First-principles data

Formula  Symmetry  Case  Theory  Result  measured
tetragonal elemental tin  I4_1/a  -  r2SCAN meta-GGA  atomic volume 31.3 Å³/atom  Sn (I41/amd): volume 27.06 Å³/atom (298 K, diffraction)
tetragonal PmAu5Zn  P4/nmm  -  r2SCAN meta-GGA  mass density 14.88 g cm⁻³; Fermi-level density of states 0.386 per eV per atom  -
rhombohedral TiFeCoSn  R-3m  double counting: fixed, kelvin: 600  PBEsol+DMFT at 600 K with a fixed double counting, paramagnetic  band gap of the paramagnetic state from DMFT 0.0 eV; effective mass enhancement from dynamical mean-field theory 2.2; electronic specific heat coefficient γ per formula unit from dynamical mean-field theory 36.6 mJ/(mol K²); max. long-lived local moment m_z (DMFT, PM phase) 0.6 μB; largest DMFT instantaneous on-site magnetic moment (z component) 1.80 μB  -
ScMgNiAl  Cmc21  -  r2SCAN meta-GGA  ΔH_f -0.39 eV per atom  -
orthorhombic CsAuHfSe2S  Cmcm  -  r2SCAN+rVV10  magnetic moment per atom 0.00 Bohr magnetons per atom  -
rhombohedral SrPd2Hg  R-3m  -  r2SCAN meta-GGA  ΔH_f -0.59 eV per atom  -
Li7Rh  Fm-3m  -  r2SCAN meta-GGA  magnetic moment per atom 0.00 Bohr magnetons per atom  -
NaCeSe2  R-3m  -  r2SCAN meta-GGA  largest atom-resolved magnetic moment 1.01 μB; magnetic polarization J 0.00 T; magnetic energy difference ΔE = E_other − E_FM (lowest-energy other order) 0.0 meV per magnetic atom  -
Y2Ta6Ir3B8  Immm  no spin  DFT (PBE)  atomic volume 12.7 Å³/atom  -
rhombohedral RbSb(BO3)2  R-3m  -  r2SCAN meta-GGA  modulus of rigidity 38 GPa; elastic modulus (E) 96 GPa  -
Li3NbO4  Pmn21  -  r2SCAN meta-GGA  magnetic moment per atom 0.00 Bohr magnetons per atom  -
orthorhombic CsAlH2  Cmcm  -  HSE06 hybrid DFT  calculated electronic band gap 1.39 eV  -